First-principles data

Ni₅CuIn₂ (R-3m, #166) | r²SCAN | density: 9.539 g/cm³ | mean distance to the nearest neighbour: 2.540 Å | lattice constant a: 4.165 Å | lattice constant c: 20.39 Å | mean distance from the In site to its 8 nearest neighbours: 2.550 Å
Co2AlPb2 (P-3m1) | r²SCAN | density: 9.478 g/cm³ | mean distance to the nearest neighbour: 2.543 Å | lattice constant a: 4.032 Å | lattice constant c: 6.960 Å | mean distance from the Pb site to its 11 nearest neighbours: 3.205 Å
NaCl-type InAs | r²SCAN | density: 6.869 g/cm³ | mean distance to the nearest neighbour: 2.841 Å | lattice constant a: 5.682 Å | mean distance from the As site to its 6 nearest neighbours: 2.841 Å [experiment: InAs (F-43m): density = 5.67 g/cm³]
W₂Ru₅Ni (Amm2, #38) | r²SCAN | density: 14.14 g/cm³ | mean distance to the nearest neighbour: 2.650 Å | lattice constant a: 4.300 Å | lattice constant b: 5.441 Å | lattice constant c: 9.355 Å | mean distance from the Ni site to its 12 nearest neighbours: 2.674 Å
TiNbCo5Pt (Pmm2) | r²SCAN | density: 10.85 g/cm³ | mean distance to the nearest neighbour: 2.523 Å | lattice constant a: 3.607 Å | lattice constant b: 3.660 Å | lattice constant c: 7.312 Å | mean distance from the Pt site to its 12 nearest neighbours: 2.612 Å
La₄InSnGe₄ (P4/m, #83) | r²SCAN | density: 6.768 g/cm³ | mean distance to the nearest neighbour: 2.886 Å | lattice constant a: 7.706 Å | lattice constant c: 4.460 Å | mean distance from the In site to its 4 nearest neighbours: 3.074 Å
Hf₄MgN₂Te (P-6m2, #187) | r²SCAN | density: 10.86 g/cm³ | mean distance to the nearest neighbour: 2.452 Å | lattice constant a: 3.351 Å | lattice constant c: 14.06 Å | mean distance from the Te site to its 6 nearest neighbours: 2.902 Å
In₂AlNAs₂ (P-3m1, #164) | r²SCAN | density: 6.536 g/cm³ | mean distance to the nearest neighbour: 2.518 Å | lattice constant a: 3.632 Å | lattice constant c: 9.350 Å | mean distance from the N site to its 6 nearest neighbours: 2.458 Å
MoCo₂Al (Fm-3m, #225) | GGA-PBEsol | density: 8.132 g/cm³ | mean distance to the nearest neighbour: 2.518 Å | lattice constant a: 5.816 Å | mean distance from the Mo site to its 8 nearest neighbours: 2.518 Å
Ir₂PbGa₂ (P6₃/mmc, #194) | r²SCAN | density: 13.03 g/cm³ | mean distance to the nearest neighbour: 2.574 Å | lattice constant a: 3.981 Å | lattice constant c: 13.57 Å | mean distance from the Ir site to its 8 nearest neighbours: 2.717 Å
NaSeO₄ (P-1, #2) | HSE | density: 3.149 g/cm³ | mean distance to the nearest neighbour: 1.714 Å | lattice constant a: 5.111 Å | lattice constant b: 5.861 Å | lattice constant c: 6.271 Å | mean distance from the Se site to its 3 nearest neighbours: 1.615 Å
MgCa (Pm-3m, #221) | r²SCAN | density: 1.704 g/cm³ | mean distance to the nearest neighbour: 3.441 Å | lattice constant a: 3.973 Å | mean distance from the Ca site to its 8 nearest neighbours: 3.441 Å
Sc₄SnTe₃ (Pm-3m, #221) | GGA-PBEsol | density: 5.779 g/cm³ | mean distance to the nearest neighbour: 2.903 Å | lattice constant a: 5.807 Å | mean distance from the Sn site to its 6 nearest neighbours: 2.903 Å
ErTl₃ (Pm-3m, #221) | GGA-PBEsol | density: 12.45 g/cm³ | mean distance to the nearest neighbour: 3.326 Å | lattice constant a: 4.704 Å | mean distance from the Er site to its 12 nearest neighbours: 3.326 Å [experiment: a = 4.661 Å (diffraction)]
CdZn₃Te₄ (P-4m2, #115) | GGA-PBEsol | density: 5.808 g/cm³ | mean distance to the nearest neighbour: 2.651 Å | lattice constant a: 4.355 Å | lattice constant c: 12.35 Å | mean distance from the Te site to its 4 nearest neighbours: 2.670 Å
KSbBr₄ (C2/m, #12) | r2SCAN+D3(BJ) | density: 3.837 g/cm³ | mean distance to the nearest neighbour: 2.881 Å | lattice constant a: 12.44 Å | lattice constant b: 4.231 Å | lattice constant c: 8.177 Å | β of the conventional cell: 104.9 °
Pt₂GeSi (Pmc2₁, #26) | r²SCAN | density: 12.91 g/cm³ | mean distance to the nearest neighbour: 2.431 Å | lattice constant a: 3.669 Å | lattice constant b: 6.037 Å | lattice constant c: 5.703 Å | mean distance from the Pt site to its 10 nearest neighbours: 2.719 Å
MnFe₈Ru₃Pd₄ (P4mm, #99) | GGA-PBEsol (remark: doubtful) | density: 10.37 g/cm³ | mean distance to the nearest neighbour: 2.553 Å | lattice constant a: 2.599 Å | lattice constant c: 29.20 Å | mean distance from the Ru site to its first shell of neighbours: 2.593 Å
IrIn₄ (Im-3m, #229) | r²SCAN | density: 8.888 g/cm³ | mean distance to the nearest neighbour: 2.704 Å | lattice constant a: 6.244 Å | mean distance from the Ir site to its 8 nearest neighbours: 2.704 Å
TiS₂ (Pa-3, #205) | r2SCAN+D3(BJ) | density: 3.499 g/cm³ | mean distance to the nearest neighbour: 2.446 Å | lattice constant a: 5.968 Å | shortest distance from Ti to another atom: 2.446 Å [experiment: TiS2 (P-3m1): density = 3.22 g/cm³ (approximate)]
RaSr₂RhO₅ (Immm, #71) | r²SCAN | density: 6.982 g/cm³ | mean distance to the nearest neighbour: 2.230 Å | lattice constant a: 3.856 Å | lattice constant b: 6.078 Å | lattice constant c: 11.86 Å | mean distance from the Ra site to its 10 nearest neighbours: 2.968 Å
YAuSn₂S₄ (P2/m, #10) | r²SCAN | density: 5.878 g/cm³ | mean distance to the nearest neighbour: 2.757 Å | lattice constant a: 6.965 Å | lattice constant b: 3.974 Å | lattice constant c: 7.147 Å | β of the conventional cell: 111.5 °
CaRuCuSi₂ (C2, #5) | r²SCAN | density: 5.255 g/cm³ | mean distance to the nearest neighbour: 2.507 Å | lattice constant a: 5.828 Å | lattice constant b: 17.07 Å | lattice constant c: 5.762 Å | β of the conventional cell: 120.3 °
AgCuAl₃ (Imm2, #44) | r²SCAN | density: 5.532 g/cm³ | mean distance to the nearest neighbour: 2.697 Å | lattice constant a: 2.796 Å | lattice constant b: 3.781 Å | lattice constant c: 14.33 Å | mean distance from the Ag site to its 14 nearest neighbours: 2.961 Å